Calculated properties

| Compound | Symmetry | System | Theory | Remark | Result | experiment |
|---|---|---|---|---|---|---|
| YbPd3B | Pm-3m | - | HISS | - | volume 15.7 Å³/atom | volume 13.66 Å³/atom (diffraction) |
| HfMn2Cu3 | P4/mmm | - | r²SCAN | - | theoretical band gap 0.00 eV | - |
| Mg3ZnSTe3 | R3m | - | PBEsol | - | extinction coefficient at 193 nm 2.446 | - |
| V2Pt2S6TeSe | Cm | - | mTASK | - | density of states within about 0.4 eV of the Fermi level 0.251 states/eV per atom; spin polarisation near the Fermi level 43.53 %; largest spin moment on one atom 1.678 μB | - |
| C16H8F2N2Se2 | P21/c | - | optB88-vdW | - | theoretical band gap 0.00 eV | - |
| LiGa3As2Se2 | P-4m2 | - | MACE-MPA-0 (machine-learned potential) | - | energy of formation -0.62 eV/atom | - |
| Sc5Ga3N8 | Cmmm | - | PBEsol | - | volume 10.6 Å³/atom | - |
| Mg2LaTaO6 | R-3 | +3% uniaxial strain along [11-20], other dimensions held | PBEsol | - | energy relative to the unstrained cell 9.013 meV/atom; uniaxial stress, positive in tension 7.706 GPa | - |
| K2NaLaF6 | P4/mcc | - | vdW-DF-cx | doubtful: it includes the strain energy of another functional's geometry | energy relative to the I4/m order 52.43 meV/atom | - |
| Nb6AgPd3 | Amm2 | - | PET-OMat-S (machine-learned potential) | without LO-TO splitting | top optical phonon 223 cm-1 | - |
| C6H8N10O10 | P-1 | +0.5% biaxial strain in the (001) plane | PET-OMAD-S+D3(BJ) (machine-learned potential) | - | volume 10.0 Å³/atom | unstrained C6H8N10O10 (P-1): volume 10.11 Å³/atom (173 K, diffraction) |
| U2W | I4/mmm | - | r2SCAN+SOC | - | density of states within about 0.2 eV of the Fermi level 2.164 states/eV per atom; mean Fermi velocity 2.135 10⁵ m/s | - |